Calculations on Nb2AsP [Cm] with DFT-PBE yield a cell parameter a of 12.07 angstrom, a b lattice parameter of 3.412 angstrom, a c lattice constant of 10.21 angstrom, a calculated density of 7.198 g/cm³, an average nearest-neighbor distance ⟨dNN⟩ of 2.561 angstrom and a ∠(a, c) of the conventional cell of 106.3 degrees.
With DFT (LDA), we obtain for orthorhombic ScB₂N₃ [Amm2] (remark: doubtful: the gap is so narrow that the bands may be inverted) an electron band mass of 0.97 m0.
Calculations on rhombohedral ScBiAl₂O₆ [R3] with PET-MAD-S 1.6+D3(BJ) (machine-learned potential) yield an average volume per atom of 10.2 A^3/atom.
With HSE06@PBE, we obtain for tetragonal NaLaZr₂O₆ [I4̄2m] a calculated minimum direct energy gap of 5.709 eV.
Calculations on B1 zinc oxide (C2/c starting geometry) with MACE-MPA-0 (machine-learned potential) yield a formation energy per atom of -1.43 eV/atom. When ZnO (hexagonal, P63mc) is measured, the formation enthalpy is -350.5 kJ/mol (298 K).
With DFT-PBEsol, we obtain for beta-Fe₂PO₅ (under uniaxial strain of +1% in the [110] direction, other dimensions fixed) a net spin moment of 0.00 Bohr magnetons per atom.
With DFT-PBEsol, we obtain for willemite-II silicon nitride [I4̄3d] a calculated minimum direct energy gap of 4.130 eV. When Si3N4 (Fd-3m) is measured, the band gap is 4.85 eV (powder, soft X-ray emission and absorption).
Calculations on Al3Te2S [P-3m1] with DFT-r2SCAN (remark: doubtful) yield a density of states within about 0.2 eV of the Fermi energy of 0.445 states/eV per atom.
Calculations on rock-salt NaF [Fm-3m] with PET-MAD-S 1.6 (machine-learned potential) yield an average volume per atom of 12.1 A^3/atom. In the lab, it shows a volume of 12.44 Å³/atom (303 K, diffraction).
With DFT-PBEsol, we obtain for B2 rubidium chloride (+1.2% (110) biaxial strain) a calculated density of 3.367 g/cm³, an average nearest-neighbor distance ⟨dNN⟩ of 3.360 angstrom, a minimum first-shell distance around Rb of 3.360 angstrom, a longest center-to-vertex distance in the Rb coordination polyhedron of 3.407 angstrom and an out-of-plane strain normal to (110) of -0.891 %. Measurements on unstrained RbCl (rock salt, Fm-3m) find a density of 2.818 g/cm³ (298 K, X-ray density).
With r²SCAN+rVV10, we obtain for Sn3SSe5 [P3m1] a calculated minimum direct energy gap of 1.064 eV. In experiments on Sn3SSe5 (alloy, P-3m1), the optical gap is 1.41 eV (300 K, piezoreflectance).
Calculations on rhombohedral Pt₃Pd₂Ni₂ [R3m] with MACE-MPA-0 (machine-learned potential) yield a formation energy per atom of 0.02 eV/atom.
With DFT-PBEsol, we obtain for rhombohedral CsGeCl3 [R3m] (on the lattice of CsGeBr3) an incompressibility of 5 GPa.
Calculations on trigonal ordered MoS₀.₅SeTe₀.₅ [P3m1] (under uniaxial strain of -2.25% in the [0001] direction, other dimensions fixed) with PBE+D3(BJ) yield an average nearest-neighbor distance ⟨dNN⟩ of 2.516 angstrom, a minimum first-shell distance around S of 2.422 angstrom and a longest center-to-vertex distance in the S coordination polyhedron of 2.422 angstrom.
Calculations on TiO2 [P3221] with DFT-PBEsol (remark: doubtful) yield a harmonic mean of the directional hole effective masses of 1.682 m0. Experimentally, TiO2 (anatase, I41/amd) has a hole mass of 0.8 m_e (298 K).
Calculations on orthorhombic Co₂PtPd [Pmmm] (ferromagnetic) with DFT-PBE yield a net spin moment of 1.13 Bohr magnetons per atom.